We ran PET-OMat-S (machine-learned potential) on the neutral Na vacancy (11-fold site) in BiNa₂Cs (P-3m1, #164) (relative to the pure elements, supercell of 32 atoms) and found that its defect formation energy is 1.06 eV.
When a N substitutional on O (next to 2 U) in U₃BaK₄O₁₂ (Im-3m, #229) (sublattice concentration 1/24) is calculated with LDA+U, the net spin moment of the cell is 1 μB and the largest spin moment on one atom is 0.580 μB.
When Zn substituting for Ni (12-fold site) in LaZrNi8B2 (P6/mmm) (1 in 24) is calculated with HSE06, the density of states within about 0.4 eV of the Fermi level is 0.417 states/eV per atom.
When TiWTa₂C₄ (Cmmm, #65) is calculated with r2SCAN, the lattice constant a is 6.235 Å, the lattice constant b is 8.799 Å and the lattice constant c is 3.114 Å.
We ran r2SCAN on a neutral Mo antisite on the S site (next to 1 Re and 2 Ta) in a sheet of ReMoTaS₆ (27-atom supercell) and found that its calculated widest gap near the Fermi level is 0.643 eV and its calculated gap between filled and empty levels is 0.643 eV.
When an Al substitutional on Ge (site 2 of 3) in NiPt₃Y₂Ge₄ (C222, #21) (sublattice concentration 1/12) is calculated with HSE06, the density of states within about 0.4 eV of the Fermi level is 0.375 states/eV per atom.
We ran PBEsol on a (101) slab of PdCoZr₄ (P4/mcc, #124) (t_film = 8.3 Å) and found that its density of states within about 0.2 eV of the Fermi level is 1.173 states/eV per atom.
When the (11-20) surface of Cd3Hg2S2Te3 (R3m) (4.4 Å film) is calculated with vdW-DF2, the calculated smallest direct gap is 1.816 eV.
When Cu₄YP₂ (P4₂/mnm, #136) is calculated with OFR2, the density of states within about 0.4 eV of the Fermi level is 0.277 states/eV per atom.
We ran r2SCAN on a Pb substitutional on In in InNi₄U (F-43m, #216) (sublattice concentration 1/4) (remark: doubtful: it includes the strain energy of another functional's geometry) and found that its substitution energy is 0.33 eV.
We ran OFR2 on a (100) slab of NbZrNO₃ (P2₁, #4) (t_film = 5.0 Å) (remark: doubtful: it includes the strain energy of another functional's geometry) and found that its surface energy is 1.23 J/m².
When a (11-20) slab of MoZnN₂ (P6₃/mmc, #194) (t_film = 7.2 Å) is calculated with r2SCAN, the electron affinity is 3.89 eV.
As measured, RhP2 (P21/c) has a = 5.74, b = 5.79, c = 5.83 Å (powder, on the paper's own axes) and a density of 6.12 g/cm³ (arsenopyrite, 298 K). We ran r2SCAN on arsenopyrite-type rhodium diphosphide (P2₁/c, #14) and found that its lattice constant a is 5.766 Å, its lattice constant b is 5.810 Å, its lattice constant c is 5.858 Å, its density is 6.039 g/cm³, its mean distance to the nearest neighbour is 2.252 Å and its β of the conventional cell is 112.5 °.
We ran r2SCAN on an In substitutional on Hg in ordered Mg₀.₇₅Hg₀.₂₅Te (P-43m, #215) (sublattice concentration 1/4) and found that its lattice constant a is 6.514 Å, its mean distance from the doped site to its 4 nearest neighbours is 2.942 Å and its change in volume per atom is 1.047 %.
We ran r2SCAN on Sn₄Ni₂Pd (C2/m, #12) and found that its shortest distance between two atoms is 2.653 Å.
When a (010) slab of CoZrSi (Pnma, #62) (t_film = 3.8 Å) is calculated with r2SCAN, the mean distance to the nearest neighbour is 2.307 Å, the distance between the film's outermost nuclei is 2.297 Å and the shortest distance between two atoms is 2.251 Å.